{"formula": "Ti2Co", "sg": "I4/mmm, #139", "case": "P = 8 GPa", "xc": "PET-OMat-S (machine-learned potential)", "V/N [Å³/atom]": 13.6, "experiment": "Ti2Co (Fd-3m) at ambient pressure: volume = 12.70 Å³/atom (diffraction)"}
{"formula": "Ga5AlNP5", "sg": "Cm, #8", "xc": "r2SCAN0", "calculated VBM–CBM gap [eV]": 1.34}
{"formula": "D019 Mn3Ge", "case": "ε_[0001] = -1.5%, uniaxial", "xc": "LDA (VWN)", "near-Fermi-level density of states (DOS, window half-width ≈ 0.2 eV) [states/eV per atom]": 1.542, "spin polarisation near the Fermi level [%]": -20.96, "largest atomic spin magnetic moment [μ_B]": 2.092, "experiment": "unstrained Mn3Ge (hexagonal, breathing kagome, P63/mmc): ordered moment = 2.2 μB (for Mn, 10 K, polarized neutron diffraction)"}
{"formula": "WAlO4", "sg": "C2/m, #12", "case": "(010) plane strained biaxially by -1%", "xc": "DFT-r2SCAN", "frequency of the lowest Γ-point optical mode (negative values denote imaginary frequencies) [cm-1]": 149.5}
{"formula": "Ca2Cu4Se3S", "sg": "Cm, #8", "xc": "DFT-HSE06", "formation energy per atom [eV/atom]": -1.05}
{"formula": "YCuSnS3", "sg": "P2_1/m, #11", "xc": "DFT-r2SCAN", "hole effective mass (harmonic mean over directions) [mₑ]": 0.801, "shear modulus (VRH average) [GPa]": 22.70, "Hill Young's modulus EH [GPa]": 58.04, "VRH Poisson's ratio": 0.278, "aggregate compressional wave velocity VP [km s⁻¹]": 4.005}
{"formula": "Sc10CuAu", "sg": "I4/mmm, #139", "xc": "DFT-r2SCAN", "frequency of the lowest Γ-point optical mode (negative values denote imaginary frequencies) [cm-1]": 50.91}
{"formula": "MnPdNi2", "sg": "P4/mmm", "xc": "r2SCAN+SOC", "total magnetic moment per atom [μB/atom]": 1.37}
{"formula": "LaPd2SbAs", "sg": "Cmcm", "case": "on the lattice of LaMn2SbAs", "xc": "DFT-r2SCAN", "remark": "without LO-TO splitting", "highest Γ-point phonon frequency [cm-1]": 172}
{"formula": "CdHg2ZnTe2S2", "sg": "Amm2", "xc": "MACE-MPA-0 (machine-learned potential)", "transverse acoustic velocity vT in polycrystalline form [km s⁻¹]": 1.507, "elastic Debye temperature θD [K]": 162.4}
{"formula": "FeIn2Si", "sg": "P6_3/mmc, #194", "xc": "DFT-PBEsol", "V/N [Å³/atom]": 17.7}
{"formula": "Cd2Sn3O8", "sg": "C2/m, #12", "case": "P = 4.5 GPa", "xc": "r2SCAN0", "calculated lowest direct bandgap [eV]": 4.378}
{"formula": "KAgTe", "sg": "P-6m2, #187", "xc": "RPA@r2SCAN", "formation energy per atom [eV/atom]": -0.73}
{"formula": "CaAl4As4Se", "sg": "R3m", "xc": "DFT-PBEsol", "remark": "doubtful", "one-third of the trace of the high-frequency dielectric tensor": 8.747, "direction-averaged n(0)": 2.958}
{"formula": "V3P", "sg": "Pm-3n, #223", "xc": "DFT-PBEsol", "V/N [Å³/atom]": 11.9}
{"formula": "SrMgAu2Si2", "sg": "P-3m1, #164", "xc": "DFT-HSE06", "B0 [GPa]": 79}